First-principles data

Task: estimate the revPBE result for cubic perovskite SrNbO3 (Pm-3m) (at 5 GPa).
Answer: density of states within about 0.2 eV of the Fermi level 0.240 states/eV per atom

Task: estimate the WC+SOC result for a sheet of MoS2.
Answer: mean electron mass 0.42 m_e

Q: What does PBEsol give for trigonal InGaPAs (P3m1, trigonal) (-0.8% (0001) biaxial strain)?
A: The strain normal to the (0001) plane is 0.381 %.

Q: What does PBE give for tetragonal PbSrZrSnO6 (P4/mmm, tetragonal)?
A: The theoretical smallest direct gap is 2.420 eV.

Q: What does r2SCAN+SOC give for cubic Sn3As4 (P-43m, cubic)?
A: The volume is 28.1 Å³/atom.

Q: What does PBE give for monoclinic YLuSi2O7 (C2, monoclinic)?
A: The hole mass (harmonic mean over directions) is 2.525 m_e.

Task: estimate the PET-OMat-S (machine-learned potential) result for tetragonal Mg2PbAsBr3 (P4/mmm, tetragonal).
Answer: shear modulus (Hill average) 21.10 GPa, Young's modulus (Hill average) 53.30 GPa, elastic constant C11 91.84 GPa, elastic constant C12 18.41 GPa, elastic constant C13 15.10 GPa and elastic constant C33 62.66 GPa

Q: What does WC give for a sheet of WMoSe4 (+2% equibiaxial in-plane strain)?
A: The mean electron mass is 0.39 m_e.

Task: estimate the vdW-DF-cx result for w-BN (+1.6% biaxial (11-20) strain at constant perpendicular cell length).
Answer: hole mass (harmonic mean over directions) 0.690 m_e, energy relative to the unstrained cell 9.870 meV/atom and mean in-plane stress, positive in tension 16.01 GPa

Task: estimate the LDA result for monoclinic GeSi2O6 (C2, monoclinic) (+1.2% uniaxial deformation along [001]) (remark: doubtful).
Answer: hole mass (harmonic mean over directions) 3.687 m_e

Q: What does r2SCAN give for anatase (TiO2) (+2% (001) biaxial strain)?
A: The energy relative to the unstrained cell is 8.859 meV/atom and the mean in-plane stress, positive in tension is 6.415 GPa.

Task: estimate the PBE result for monoclinic In8P5As3 (Pm, monoclinic).
Answer: energy of formation -0.22 eV/atom

Task: estimate the optB88-vdW result for HfZr2VO8 (I-42m).
Answer: net moment 0.08 μB/atom

Task: estimate the GLLB-SC result for monoclinic Ga5AlP6 (Cm, monoclinic) (-1% (001) biaxial strain).
Answer: theoretical band gap 2.49 eV

Task: estimate the PBEsol result for orthorhombic BaPbTi2O6 (Pmm2, orthorhombic).
Answer: volume 12.6 Å³/atom

Task: estimate the PET-OMat-S (machine-learned potential) result for monoclinic Nb3MoS4Se4 (Pm, monoclinic) (remark: doubtful: it includes the strain energy of another functional's geometry).
Answer: energy of formation -0.87 eV/atom

Task: estimate the RPBE result for trigonal CaMg2N2 (P-3m1, trigonal).
Answer: lowest optical phonon at the zone centre (negative if imaginary) 174.1 cm⁻¹

Q: What does PBEsol give for tetragonal In2CrF4 (I4/mmm, tetragonal)?
A: The net moment is 0.53 μB/atom.

Q: What does PBEsol give for rhombohedral NiZnSe2 (R-3m, rhombohedral) (-0.8% (0001) biaxial strain)?
A: The density of states within about 0.2 eV of the Fermi level is 0.564 states/eV per atom, the mean Fermi velocity is 5.417 10⁵ m/s, the energy relative to the unstrained cell is 0.867 meV/atom and the mean in-plane stress, positive in tension is -1.165 GPa.

Q: What does PBEsol give for WZ AlAs (remark: without LO-TO splitting)?
A: The top optical phonon is 357 cm-1.
In the lab, AlAs (zinc blende, F-43m) shows a highest zone-centre phonon of 363 cm⁻¹ (Raman).

Task: estimate the PBE result for Y3MnNi5 (R-3).
Answer: net moment 0.00 μB/atom

Task: estimate the r2SCAN result for KNaH2 (P4/mmm) (+4.5% shear strain between [110] and [001]).
Answer: energy relative to the unstrained cell 1.730 meV/atom and shear stress 0.670 GPa

Q: What does PBE give for rhombohedral GaZnInO4 (R3m, rhombohedral)?
A: The volume is 12.3 Å³/atom.

Q: What does PET-OMat-S (machine-learned potential) give for trigonal Co2NiPt3 (P-3m1, trigonal) (remark: without LO-TO splitting)?
A: The top optical phonon is 211 cm-1.

Q: What does HSE06@PBE give for buetschliite (K2CaC2O6) (+3% uniaxial deformation along [1-100])?
A: The theoretical smallest direct gap is 6.434 eV.

Task: estimate the HSE06@PBE result for In3Al3PAs5 (P3m1) (+1.5% biaxial strain in the (0001) plane).
Answer: theoretical smallest direct gap 1.310 eV

Task: estimate the MACE-MPA-0 (machine-learned potential) result for monoclinic Sc2TaVAl2As2 (Pm, monoclinic).
Answer: volume 17.3 Å³/atom

Q: What does PBE give for orthorhombic WMoN2 (Pmma, orthorhombic) (+1.2% (010) biaxial strain)?
A: The volume is 10.3 Å³/atom.

Task: estimate the PET-OMat-S (machine-learned potential) result for orthorhombic NiCdIn8 (C222, orthorhombic).
Answer: bulk modulus 39 GPa

Q: What does rVV10 give for trigonal CrBr2 (P-3m1, trigonal) (under 3 GPa)?
A: The density of states within about 0.2 eV of the Fermi level is 1.105 states/eV per atom, the mean Fermi velocity is 1.742 10⁵ m/s, the spin polarisation near the Fermi level is 100 %, the largest spin moment on one atom is 3.546 μB and the enthalpy relative to the C2/m structure is 15.33 meV/atom.

Q: What does RPBE give for tetragonal CoRh (P4/mmm, tetragonal) (under 12 GPa)?
A: The net moment is 0.91 μB/atom.

Task: estimate the PET-MAD-S 1.6 (machine-learned potential) result for Nb2S5 (Cmmm).
Answer: energy relative to the I4/mmm structure -164.9 meV/atom